1. Bi2Te3 in R-3m, sheet, 1 layer: PBEsol0 computed band gap 2.09 eV; vs experimental value: Bi2Te3 (rhombohedral tetradymite, R-3m): band gap = 0.14 eV (film, 10 layers, 300 K, ARPES)
2. Te(0001) slab in P3$_1$21, trigonal, 6.0 Å film: HSE06 computed band gap 0.54 eV; vs experimental value: bulk Te (P3121): band gap = 0.33 eV (0 K)
3. WMo$_2$S$_3$Te$_3$, two-dimensional (2D) nanosheet: PBE computed band gap 1.03 eV
4. ordered Sn$_{0.5}$Ge$_{0.5}$Se$_2$ in P2/m, monoclinic, two-dimensional (2D) nanosheet, 1 layer: PBE+D3(BJ) computed band gap 0.23 eV
5. CoMnGe in P6$_3$/mmc, hexagonal: LDA computed band gap 0.00 eV
6. Al$_2$GaInCu$_4$O$_8$ in P2/m, monoclinic: revPBE computed band gap 1.06 eV
7. Sn$_3$TiS$_4$TeSe$_3$ in R3m, rhombohedral: HSEsol computed band gap 0.00 eV
8. ordered Sn$_{0.5}$Si$_{0.5}$O$_2$ in Cmmm, orthorhombic: vdW-DF computed band gap 1.20 eV
9. AlGaInAs$_3$(010) slab in Imm2, orthorhombic, 6.2 Å film: HSE06@PBE computed band gap 0.88 eV
10. wurtzite GaAs in P63mc, (11-20) surface, 12.2 Å film: RPBE computed band gap 1.21 eV; vs experimental value: bulk GaAs (phase not stated): band gap = 1.42 eV (crystalline material)
11. AuCl in I41/amd: GW (G0W0 from PBEsol) computed band gap 2.07 eV
12. SnGeSb$_2$Te$_3$Se$_2$ in Cm, monoclinic: HSE06 computed band gap 0.00 eV
13. ordered Ga$_{0.5}$Al$_{0.5}$N(11$\bar{2}$0) slab in R3m, rhombohedral, 7.8 Å film: r2SCAN computed band gap 2.33 eV
14. PtSnZr$_2$Se$_8$, two-dimensional (2D) nanosheet: LDA computed band gap 0.28 eV
15. 3R-WS$_2$, two-dimensional (2D) nanosheet, 1 layer: r2SCAN computed band gap 2.05 eV; vs experimental value: WS2 (R3m): optical gap = 2.02 eV (film, 1 layer, photoluminescence band centre)
16. SnSi3Ge4 in P-43m: LDA computed band gap 0.23 eV
17. Sn$_2$Au(111) slab in Fm$\bar{3}$m, cubic, 7.7 Å film: revPBE computed band gap 0.00 eV; vs experimental value: bulk Sn2Au (Pbca): band gap = 0 eV (a metal, no gap)
18. SnGeSi$_5$C$_5$ in Cm, monoclinic: r2SCAN computed band gap 0.00 eV
19. IrRuGeSi(110) slab in P4mm, tetragonal, 10.3 Å film: PBEsol computed band gap 0.00 eV
20. ZnSiN$_2$ in R$\bar{3}$m, rhombohedral: revPBE+D3(BJ) computed band gap 2.42 eV
21. Y2O3 in P-421c, (001) surface, 11.7 Å film: PBEsol computed band gap 2.42 eV; vs experimental value: bulk Y2O3 (Ia-3): band gap = 5.6 eV (approximate value)
22. GeC$_3$(100) slab in Imm2, orthorhombic, 7.1 Å film: PBEsol computed band gap 0.00 eV
23. AlBN2 in Cm, (010) surface, 5.4 Å film: HSE06@PBE computed band gap 3.32 eV
24. FeTeS(100) slab in Pmn2$_1$, orthorhombic, 3.6 Å film: PBE (remark: doubtful) computed band gap 0.00 eV
25. Zn$_2$SrBaO$_2$S$_2$(010) slab in Amm2, orthorhombic, 9.6 Å film: HSEsol computed band gap 3.13 eV
26. ordered In$_{0.5}$Ga$_{0.5}$As(11$\bar{2}$0) slab in P3m1, trigonal, 6.3 Å film: optB88-vdW computed band gap 0.90 eV; vs experimental value: bulk In0.5Ga0.5As (alloy, F-43m): band gap = 0.75 eV
27. ordered HfSe$_{1.5}$S$_{0.5}$ in Cm, monoclinic: PBE0@PBE computed band gap 1.77 eV; vs experimental value: HfSe1.5S0.5 (alloy, P-3m1): band gap = 1.35 eV (300 K, optical absorption edge)
28. C40 WSi$_2$: HSE06 computed band gap 0.49 eV; vs experimental value: WSi2 (hexagonal, P6222): band gap = 0.4 eV (film, resistivity vs temperature)
29. SnGeO4 in P-421m, (100) surface, 7.0 Å film: PBE+D3(BJ) computed band gap 1.69 eV
30. zinc-blende CdTe(110) slab, 11.7 Å film: HSE06@PBE computed band gap 1.90 eV; vs experimental value: bulk CdTe (F-43m): band gap = 1.5 eV (bulk)
31. Si$_4$CSn$_3$ in Pm, monoclinic: PBE computed band gap 0.00 eV
32. Ti$_2$HfZrO$_8$ in C222, orthorhombic: PBE computed band gap 2.21 eV